We ran SevenNet-0 (machine-learned potential) on magnesium hafnate (MgHfO3) (space group P4mm) (remark: without LO-TO splitting) and found that its highest-frequency Γ mode without LO–TO splitting is 629 cm-1.
In the lab, unstrained InGaP2 (alloy, F-43m) shows a highest zone-centre phonon of 372 cm⁻¹ (infrared transmission). We ran PBEsol on CuAu-ordered InGaP2 (-1.2% biaxial strain parallel to (001)) (remark: without LO-TO splitting) and found that its highest-frequency Γ mode without LO–TO splitting is 344 cm-1.
We ran SevenNet-0 (machine-learned potential) on Ag4IrCu3 (space group C2/m) (remark: without LO-TO splitting) and found that its highest-frequency Γ mode without LO–TO splitting is 224 cm-1.
When KIrSe2 (space group P-3m1) is calculated with SevenNet-0 (machine-learned potential) (remark: without LO-TO splitting), the highest-frequency Γ mode without LO–TO splitting is 184 cm-1.